SevenNet-0 (machine-learned potential) predicts that Pb2Sn4Se3Te3 (P2/m) has a bulk modulus K of 38 GPa.

As measured, AlN (wurtzite, P63mc) has a bulk modulus of 210 GPa (300 K). DFT (PBE) predicts that aluminum nitride (F-43m) has a bulk modulus K of 192 GPa.

Experimentally, the (11-20) surface of Re (P63/mmc) has a work function of 5.08 eV (single crystal, (11-20) face, clean surface, field emission). DFT (PBE) predicts that a (11-20)-oriented surface of hcp rhenium (12.4 Å film) has a work function φ of 4.59 eV.

DFT (PBEsol) predicts that a (11-20)-oriented surface of TiSiC2 (P3m1) (4.9 Å film) has an electron affinity of 3.87 eV.

DFT (PBEsol) gives a (11-20)-oriented surface of niobium phosphide (P-6m2) (9.9 Å film) a work function φ of 4.09 eV.

DFT (r2SCAN) predicts that ThFeB4 (Cmmm) has a net magnetization of 0.32 Bohr magnetons per atom.

DFT (PBE) predicts that YScAl4N6 (Cm) has a length of lattice vector a of 5.736 Å, a lattice parameter b of 10.02 Å, a cell parameter along the c axis of 5.096 Å and a conventional unit-cell parameter β of 90.09 degrees.

Experimentally, Sb4S3Se3 (alloy, Pnma) has a band gap of 1.33 eV (nanostructure, optical absorption). PBE0@PBE predicts that Sb4S3Se3 (Pmc2_1) has a calculated minimum vertical band gap of 2.046 eV.

In the lab, AlTaO4 (C2/m) shows a volume of 11.73 Å³/atom (diffraction). SevenNet-0 (machine-learned potential) gives aluminum tantalate (C2/m) a cell volume per atom of 12.1 A^3/atom.

DFT (PBEsol) gives gallium incorporated on the cadmium sublattice in antiperovskite Ni3CdC (Pm-3m) (1 in 8) (remark: doubtful) a N(E) within ~0.4 eV of EF of 0.608 states/eV per atom.

PBE+D3(BJ) gives a sheet of 1T-titanium diselenide (2 layers) a mean nearest-neighbour (NN) spacing of 2.543 Å, a separation of the outermost nuclei along the surface normal of 9.073 Å and an avg. interlayer spacing of 5.937 Å.

DFT (LDA) predicts that bismuth incorporated on the germanium sublattice in Ge2SiN4 (I-42d) (1 in 8) (remark: doubtful: the moment doesn't fit the electron count, so bands are partly filled on this k-mesh) has a calculated largest gap near EF of 0.750 eV and a calculated electronic gap between occupied and empty levels of 0.000 eV.

DFT (PBE) predicts that KNa3Au8 (P3m1) has a theoretical density of 10.76 g cm⁻³, a mean nearest-neighbour (NN) spacing of 2.967 Å, a length of lattice vector a of 5.638 Å, a cell parameter along the c axis of 9.439 Å, a mean bond length at the K site for 16-fold coordination of 3.398 Å and a mean bond length at the Na site for 16-fold coordination of 3.359 Å.

PBE+D3 gives In2BiF (P4/nmm) a N(E) within ~0.4 eV of EF of 0.291 states/eV per atom.

HSE06@PBE predicts that a (11-20)-oriented surface of NaYAsBr (R3m) (12.4 Å film) has an IP of 4.59 eV.

DFT (r2SCAN) predicts that a neutral platinum-on-nickel antisite defect in PtNiAl2 (I4/mmm) (32-atom cell) has an average outward movement of the atoms coordinating the defect site of 0.042 Å and a maximum atomic displacement in the host lattice of 0.123 Å.